When orthorhombic Zr2TaNb3N2 (Imma, no. 74) is calculated with hybrid DFT (HSE06), the computed band gap is 0.0 eV.
When tetragonal BaCu2P2(101) (I4/mmm, no. 139) (11.3 Å thin film) is calculated with DFT (r2SCAN), the computed band gap is 0.0 eV.
When rhombohedral SnZrBr6 (R-3, no. 148) is calculated with hybrid DFT (HSE06), the computed band gap is 2.6 eV.
When hexagonal Yb5Si3(10-11) (P63/mcm, no. 193) (9.5 Å thin film) is calculated with DFT-PBEsol, the computed band gap is 0.0 eV.
We ran hybrid DFT (HSE06) on NiAs-type MgSe (P63/mmc) and found that its computed band gap is 3.4 eV. Experiment gives MgSe (zincblende, F-43m) a band gap of 4.0 eV.
We ran DFT (LDA) on tetragonal RhPd2Cu5(100) (I4/mmm, no. 139) (7.6 Å thin film) and found that its computed band gap is 0.0 eV.
When tetragonal NaBeSb (P4/nmm, no. 129) is calculated with DD-RSH-CAM, the computed band gap is 1.0 eV.
When trigonal Co2Pd3Ni(11-20) (P3m1, no. 156) (6.6 Å thin film) is calculated with hybrid DFT (HSE06), the computed band gap is 0.0 eV.
When a (100) surface slab of HgZnSe2 (~11 Å slab cut parallel to the {10-10} planes of the hexagonal parent structure) is calculated with SCAN+rVV10, the computed band gap is 1.1 eV.
We ran hybrid DFT (HSE06) on rhombohedral ScInSe2 (R-3m, no. 166) and found that its computed band gap is 0.5 eV.
We ran DD-RSH-CAM on tetragonal HfZrPt2GaBi (I-4, no. 82) and found that its computed band gap is 1.0 eV.
When triclinic Ge2BiTaO6 (P1, no. 1) is calculated with hybrid DFT (HSE06) (remark: doubtful: the cells may differ in a second way, such as a distortion that only some of them made, so their differences needn't come from the stated change), the computed band gap is 3.0 eV.
When the (100) surface of Sc2CoAl4Ge2 (I4/mmm) (4.0 Å film) is calculated with hybrid DFT (HSE06), the computed band gap is 0.0 eV.
When a (110) surface slab of CaMgYZn (roughly 10 Å in thickness, outermost Ca sites occupied by Ba) is calculated with optB88-vdW, the computed band gap is 0.0 eV.
We ran HSEsol on triclinic KNa2YBr3Cl3 (P1, no. 1) and found that its computed band gap is 5.9 eV.
We ran DFT (LDA) on monoclinic Pd2Au2Ag3(110) (C2/m, no. 12) (7.3 Å thin film) and found that its computed band gap is 0.0 eV.
We ran DFT (r2SCAN) on monoclinic HfSeTe (C2/m, no. 12) (remark: doubtful: the gap is so narrow that the bands may be crossed or inverted) and found that its computed band gap is 0.1 eV.
We ran DFT (r2SCAN) on trigonal RuIr(10-10) (P-3m1, no. 164) (9.4 Å thin film) and found that its computed band gap is 0.0 eV.
When monoclinic Sb2SeTe2 (P21/m, no. 11) is calculated with TASK, the computed band gap is 0.6 eV. Experiment gives Sb2SeTe2 (alloy, R-3m) a band gap of 0.42 eV (98 K, FTIR).
When monoclinic HfPtSi(010) (P21/m, no. 11) (3.9 Å thin film) is calculated with DFT (r2SCAN), the computed band gap is 0.0 eV.
When tetragonal Ti3GaC(100) (P4/mbm, no. 127) (5.8 Å thin film) is calculated with hybrid DFT (HSE06), the computed band gap is 0.0 eV.
We ran WC on monoclinic Ca4Ru2CoIrSn8 (Cm, no. 8) and found that its computed band gap is 0.0 eV.
When the (010) surface of FrLi2As (Pmmn) (14.1 Å film) is calculated with hybrid DFT (HSE06), the computed band gap is 1.1 eV.
We ran DFT-PBEsol on the (100) surface of In2BSb3 (I-4m2) (8.5 Å film) and found that its computed band gap is 0.0 eV.
When orthorhombic Ca2Mn2CuNiAs4 (I212121, no. 24) is calculated with DFT (r2SCAN), the computed band gap is 0.0 eV.
When TaIrCo (P63/mmc) is calculated with PBEsol+DMFT, the computed band gap is 0.0 eV.
When Pt4ZnAl3 (I4/mmm) is calculated with r2SCAN+SOC, the computed band gap is 0.0 eV.
When monoclinic Y2PtSi(001) (P21/m, no. 11) (14.6 Å thin film) is calculated with HSEsol+SOC, the computed band gap is 0.0 eV.
We ran DFT (r2SCAN) on tetragonal Ag8Ge(100) (I4/mmm, no. 139) (4.3 Å thin film) and found that its computed band gap is 0.0 eV.
We ran DFT-PBEsol on hexagonal Mn6Ge2P(10-10) (P-62m, no. 189) (5.5 Å thin film) and found that its computed band gap is 0.0 eV.
We ran HSE12 on cubic Hf2Rh6C (Fm-3m, no. 225) and found that its computed band gap is 0.0 eV.
When a (10-10) film of Zr6AlAs2 (about 13 Å thick (on the ordered crystal's own axes), with Hf for the outermost Zr) is calculated with optB88-vdW, the computed band gap is 0.0 eV.